Compound	Symmetry	Case	Theory	Remark	Result	experiment
aluminum gallium phosphide Al$_{5}$GaP$_{6}$	P31m	-	HSE06@PBE	-	calculated band gap 2.46 eV	-
Cd$_{2}$SSe	P3m1	(11$\bar{2}$0) surface plane, 6.4 Å film	PBE+D3(BJ)	-	ionization energy 5.95 eV	-
indium metal	I4/mmm	(001) surface plane, 14.0 Å film	PBEsol+D3(BJ)+SOC	-	work function 4.05 eV	In (tetragonal, In type, I4/mmm): work function = 4.08 eV
SnHf$_{2}$SO$_{5}$	-	two-dimensional structure	DFT-PBEsol	-	mean distance to the nearest neighbour 2.126 Å; height between the outermost atoms 2.663 Å; lattice constant a 3.266 Å; lattice constant b 16.99 Å; mean distance from S to its 3 nearest neighbours 2.524 Å; mean distance from O to its 3 nearest neighbours 2.099 Å	-
SnSi$_{3}$O$_{8}$	Immm	Ag-for-Si substitution (Ag$_{\mathrm{Si}}$) (6-fold site), 1 in 12	DFT-PBEsol	doubtful: it includes the strain energy of another functional's geometry	substitution energy 9.76 eV	-
scandium niobium indium carbide ScNbInC	P6$_{3}$mc	(10$\bar{1}$0) surface plane, 11.3 Å film	DFT-PBE	-	mean distance to the nearest neighbour 2.397 Å; distance between the film's outermost nuclei 10.39 Å; shortest distance between two atoms 2.078 Å	-
InAl3N4	P3m1	neutral N vacancy (site 2 of 4), 32-atom cell, from the pure elements	revPBE+D3(BJ)	doubtful: it includes the strain energy of another functional's geometry	formation energy 4.63 eV	-
Nb$_{2}$CN	R$\bar{3}$m	-	r2SCAN+SOC	-	density of states within about 0.4 eV of the Fermi level 0.303 states/eV per atom	-
Th2S3-type dititanium trioxide	-	(100) surface plane, 7.9 Å film	PET-OMAD-S (machine-learned potential)	-	surface energy 1.64 J/m²	-
indium aluminum oxide InAl$_{3}$O$_{6}$	R$\bar{3}$	neutral In-on-Al antisite (In$_{\mathrm{Al}}$) (site 2 of 2), 30-atom cell, from the pure elements	PET-OMat-S (machine-learned potential)	-	formation energy 4.91 eV	-
indium aluminum phosphide In$_{4}$AlP$_{5}$	R3m	-	DFT-PBEsol	-	hole mass (harmonic mean over directions) 0.143 m_e	-
potassium nickel iron arsenide KNiFeAs$_{2}$	I$\bar{4}$m2	-	DFT-PBE	-	calculated band gap 0.00 eV	-
Hf3Zr2S5Te5	P3m1	-	SCAN	doubtful: it includes the strain energy of another functional's geometry	formation energy -1.34 eV per atom	-
Zr4CN3	C2/m	-	DFT-r2SCAN	-	lattice constant a 12.34 Å; lattice constant b 3.212 Å; lattice constant c 5.559 Å; β of the conventional cell 116.7 °	-
gallium aluminum antimonide Ga$_{4}$AlSb$_{5}$	Imm2	(100) surface plane, 4.3 Å film	DFT-r2SCAN	-	ionization energy 5.09 eV	-
YFeNi$_{2}$Pt$_{2}$ intermetallic	Amm2	-	SevenNet-0 (machine-learned potential)	-	bulk modulus 158 GPa	-
Nb$_{2}$Ti$_{2}$CN$_{3}$	I4/mmm	-	DFT-r2SCAN	doubtful: it includes the strain energy of another functional's geometry	energy of mixing from TiNbN2 and TiNbC2 in the P4/mmm structure -33.79 meV/atom	-
OsRuAl$_{4}$ intermetallic	C2/m	(100) surface plane, 8.4 Å film	DFT-HSE06	-	calculated band gap 0.00 eV	-
cadmium tin oxide CdSn$_{3}$O$_{4}$	-	two-dimensional structure	revPBE	doubtful: the average over energy may be far from the value at the Fermi level itself, and can even change the other way	density of states within about 0.4 eV of the Fermi level 0.003 states/eV per atom	-
wurtzite AlN	P63mc	(10-10) surface, 13.5 Å film	PBE+D3	-	ionization energy 5.62 eV	AlN (P63mc): ionisation energy = 9.5 eV (air-exposed epitaxial film, unchanged after sputter and anneal, synchrotron ARUPS)
Mo	Im-3m	(001) surface, 11.0 Å film	SCAN	-	calculated band gap 0.00 eV	bulk Mo (Im-3m): band gap = 0 eV (a metal, no gap)
1T-TaS2	P-3m1	-	DFT (LDA)	doubtful: it includes the strain energy of another functional's geometry	formation energy -1.21 eV per atom	TaS2 (P63/mmc): formation enthalpy = -354 kJ/mol, or -1.223 eV/atom (powder, Kubaschewski's thermochemical tables)
GaAlO3	R-3	(0001) surface, 17.9 Å film	DFT (LDA)	-	ionization energy 6.95 eV	-
zirconium(IV) silicate	I$\bar{4}$m2	(100) surface plane, 9.3 Å film	DFT-PBEsol	-	surface energy 0.88 J/m²	-